| crystal | space group | case | theory | remark | volume per atom [Å³/atom] | experiment |
|---|---|---|---|---|---|---|
| PdZrSr₂O₆ | Fm3̄m | - | OFR2 | - | 12.9 | - |
| MoAu7 | P-6m2 | - | DFT (r2SCAN) | - | 17.3 | - |
| PbSi₂ | P3m1 | - | PET-MAD-S 1.6 (machine-learned potential) | - | 26.7 | - |
| Cu4Zn2SiGeS8 | C2 | - | DFT (PBEsol) | - | 17.9 | - |
| L12 PdCu3 | Pm-3m | +0.75% uniaxial strain along [110] | DFT (r2SCAN) | - | 12.5 | unstrained PdCu3 (Pm-3m): volume = 12.56 Å³/atom (diffraction) |
| Ag2CuAsTe4 | I-4 | - | DFT (PBEsol) | - | 28.8 | - |
| Pt₂NbS₄Se₂ | C2/m | 1.5 GPa | r²SCAN+D3(BJ) | - | 19.6 | - |
| TiK₂N₂ | P3̄m1 | (0001) plane strained biaxially by +1.2% | r²SCAN+rVV10 | - | 18.5 | - |
| MgSc2Se4 | I-4 | - | optPBE-vdW | - | 30.0 | - |
| Ga₄Ni₅Mn | P4/mmm | - | DFT (PBEsol) | - | 11.9 | - |
| SbB2NAs2 | Imm2 | at 3 GPa | rev-vdW-DF2 | - | 14.8 | - |
| BiPdGd | P4₂/mmc | - | PET-OMat-S (machine-learned potential) | - | 27.3 | - |
| Ga₂W₃Nb₃ | R32 | (112̄0) plane strained biaxially by +1.5% | DFT (r2SCAN) | - | 16.4 | - |
| InGeS3 | C2/m | - | r²SCAN+D3(BJ) | - | 22.6 | - |
| Ag₇Cu₂ | P3̄1m | - | DFT (PBEsol) | - | 15.6 | - |
| TaNbN2 | Pm | Pm order with 42% unlike pairs | SevenNet-0 (machine-learned potential) | - | 11.7 | - |
| Ga₂ZnRh₂La₃ | Ima2 | - | DFT (PBEsol) | - | 22.2 | - |
| AlGa₆N₂As₅ | Cm | - | DFT (r2SCAN) | - | 18.9 | - |
| AlTi₃Te₆ | R3̄ | - | PET-OMat-S (machine-learned potential) | - | 26.2 | - |
| Mn₃PdPt₂ | P3m1 | FM | DFT (PBEsol) | - | 13.8 | - |
| W₅Nb₄ | P3̄m1 | - | optB88-vdW | - | 16.9 | - |
| CaLaFe4Ge4 | P4/mmm | - | DFT (PBEsol) | - | 16.4 | - |
| SrAlBr6 | Fm-3m | - | r²SCAN-L | - | 41.0 | - |
| Kr | Im-3m | - | HSE06+D3 | doubtful: two programs disagree under rVV10 | 55.4 | - |